DFT results

HgAg2I4 (P-42m) by HSE06 => calculated E_g^dir 2.03 eV, calculated band gap with SOC 1.74 eV; vs observed: HgAg2I4 (I-4): band gap 2.45 eV (nanostructure, diffuse reflectance)
Ga10NiY3 (Pmmm), (112) slab, non-spin-polarized by r2SCAN => surface energy 1.10 J m⁻²
Cd2Sn2SbP3 (C2) by r2SCAN => ΔH_f -0.13 eV/atom
KTbSe4 (P4/nbm) by r2SCAN => r2SCAN electronic dielectric constant 6.53
Rh4CsSb12 (Im-3) by r²SCAN, from the Fermi surface => directionally averaged Drude plasma energy 1.69 eV
CoFeB (Fmmm) by r2SCAN => TD-DFT optical penetration depth δ_p at λ = 30.4 nm 19.6 nm, TD-DFT optical penetration depth δ_p at λ = 58.4 nm 5.9 nm, reflectivity at 30.4 nm (TDDFT) 1.25 %, reflectivity at 58.4 nm (TDDFT) 28.7 %
Al2Tm5O2 (Imma) by r2SCAN => theoretical density 8.04 g/cm³, ΔE vs. competing phases 119 meV atom⁻¹, total density of states (TDOS) at E_F 0.42 per eV per atom
YLi3S3 (R-3) by r2SCAN => magnetization M 0.00 μB per atom
Zn2Si2SbAs3 (C2) by perturbation theory (r²SCAN) => ε_∞ used in AMSET 12.1
Ru2Ge3 (Pbcn), (111) surface by r2SCAN => surface energy 1.84 J m⁻²
PdSr (Pm-3m) by r²SCAN+rVV10 => theoretical density 6.48 g/cm³, atomisation energy per atom 3.71 eV/atom, total density of states (TDOS) at E_F 0.313 per eV per atom
W2La2O9 (P21/c) by r²SCAN+U => modulus of rigidity 50 GPa, tensile modulus 133 GPa
MgSnP2 (I-42d) by a calculation of effective masses (r²SCAN on HSE06's structure, without spin-orbit coupling) => VB1–VB2 splitting at the VBM 0.09 eV
TiHf2O6 (P42/mnm) by HSE06 => calculated E_g^dir 4.38 eV, calculated band gap with SOC 4.35 eV
CrV12Si3 (Pmmm) by r²SCAN, with independent particles => extinction coefficient k of the film at 193 nm 2.32, film refractive index at 193 nm 1.39, thickness giving an optical density (OD) of 3 at a wavelength of 193 nm 47 nm
Cr3Si-type V3As, (111) slab by r2SCAN => vacuum work function 3.93 eV